Task: estimate the HISS result for Al2B3As3Sb2 (Imm2, No. 44) (at 8 GPa) (remark: doubtful).
Answer: theoretical band gap 0.20 eV

Task: estimate the PBEsol result for RbBrF6 (R-3m, No. 166) (+1.5% biaxial strain in the (10-10) plane).
Answer: theoretical band gap 4.00 eV

Task: estimate the r²SCAN+SOC result for Ti6IrBi (Pm-3, No. 200) (+1% biaxial strain in the (001) plane).
Answer: theoretical band gap 0.00 eV

Q: What does PBEsol give for ReRu2 (P63/mmc, No. 194)?
A: The theoretical band gap is 0.00 eV.

Task: estimate the AM05 result for W2MoGeC4 (P3m1, No. 156) (+1% biaxial strain in the (11-20) plane).
Answer: theoretical band gap 0.00 eV

Q: What does HSE06 give for Cs2KRbCa4Sb4 (I4mm) (-1.5% uniaxial strain along [100])?
A: The theoretical band gap is 2.13 eV.

Q: What does SCAN0 give for La3AlS6 (P3m1, No. 156)?
A: The theoretical band gap is 2.74 eV.

Q: What does optPBE-vdW give for HfMo2CN2 (I4mm, No. 107)?
A: The theoretical band gap is 0.00 eV.

Q: What does HSE06 give for SrNiCuSi (R3m, No. 160) (on the lattice of SrNiCuGa)?
A: The theoretical band gap is 0.00 eV.

Q: What does PBEsol give for Bi2Te2O7 (C2/m) (+2% uniaxial strain along [100])?
A: The theoretical band gap is 2.53 eV.

Task: estimate the WC result for Mn3Pb (P63/mmc, No. 194).
Answer: theoretical band gap 0.00 eV

Task: estimate the vdW-DF-cx result for Cs2LiAlCl6 (Fm-3m) (+1.5% biaxial strain in the (111) plane).
Answer: theoretical band gap 3.80 eV

Task: estimate the HSEsol+SOC result for Mo3Ru (Immm) (on the lattice of Nb3Ru).
Answer: theoretical band gap 0.00 eV
As measured, unstrained Mo3Ru (phase not stated) has a band gap of 0 eV (a metal, no gap).

Task: estimate the HSE12 result for PbSnSTe (P2/m).
Answer: theoretical band gap 0.22 eV

Q: What does HSE06+D3 give for Sb2S2Se (R-3m, No. 166) (at 3 GPa)?
A: The theoretical band gap is 0.64 eV.
In experiments on Sb2S2Se (alloy, Pnma), the band gap is 1.42 eV (film, optical transmission).

Task: estimate the HSE06 result for Rh2O3(II)-type Ga2O3 (+2% biaxial strain in the (100) plane).
Answer: theoretical band gap 4.06 eV
As measured, unstrained Ga2O3 (C2/m) has a band gap of 4.9 eV (direct).